Simulation summary

Calculations on Pd3Ni5 in I4/mmm with MACE-MPA-0 (machine-learned potential) yield an E_f of 0.05 eV atom⁻¹.
With DFT-PBEsol, we obtain for rock-salt InP a bulk modulus B0 of 86 GPa. As measured, it has a bulk modulus of 130 GPa (6-coordinate, high-pressure phase).
With BLYP, we obtain for Fe5Ti3 in Im-3m a total magnetic moment per atom of 0.54 μ_B/atom.
With DFT-PBE, we obtain for GaSc4N5 in C2/m (-2% biaxial strain parallel to (100)) a calculated minimum direct band gap of 1.176 eV.
Calculations on cubic PdSe2 with rVV10 yield a volume of 21.2 Å³/atom. Experiment gives PdSe2 (Pbca) a volume of 21.20 Å³/atom (diffraction).
With DFT (LDA), we obtain for Ta2Nb2V2C5N in Pm (-2% biaxial strain in the (001) plane) an average DOS within approximately ±0.4 eV of the Fermi level of 0.488 states/eV per atom.
Calculations on AgAs2 in I4/mcm with MACE-MPA-0 (machine-learned potential) yield an energy relative to the Pnnm phase of 140.0 meV atom⁻¹.
Calculations on rutile GeO2 in P42/mnm (-1% uniaxial strain along [100]) with DFT-PBEsol yield a volume of 9.4 Å³/atom. In the lab, unstrained GeO2 (P42/mnm) shows a volume of 9.23 Å³/atom (diffraction).
With PET-MAD-S 1.6 (machine-learned potential), we obtain for Ru4Ge3Si in R3 a volume of 14.1 Å³/atom.
With PBE+D3(BJ), we obtain for Hf2SSeTe2 in P3m1 (P3m1 order with 10% unlike pairs) an average DOS within approximately ±0.4 eV of the Fermi level of 0.227 states/eV per atom and a relative energy vs. the P3m1 ordering with 20% heteroatomic pairs of -0.206 meV atom⁻¹.
With r²SCAN+rVV10, we obtain for PbSiC2 in P-6m2 a calculated VBM–CBM gap of 0.00 eV.
Calculations on Ni6Si2Ge in P-6 (at 10 GPa) with DFT-r2SCAN yield an average DOS within approximately ±0.2 eV of the Fermi level of 0.299 states/eV per atom.
With PW91, we obtain for WZrN in P3m1 an average DOS within approximately ±0.2 eV of the Fermi level of 0.328 states/eV per atom and an average Fermi velocity of 6.035 10⁵ m/s.
With PBEsol+D3(BJ), we obtain for Al2AsSb in R3m (-2% biaxial strain in the (11-20) plane) a volume of 25.0 Å³/atom.
With DFT-r2SCAN, we obtain for LiAgF4 in P21/c (+1.5% uniaxial strain along [100]) an E_strain of 0.545 meV atom⁻¹ and a longitudinal stress in uniaxial tension (+) or compression (−) of 0.827 GPa.
With SevenNet-0 (machine-learned potential), we obtain for MoCr2O9 in Cmmm a bulk modulus B0 of 115 GPa.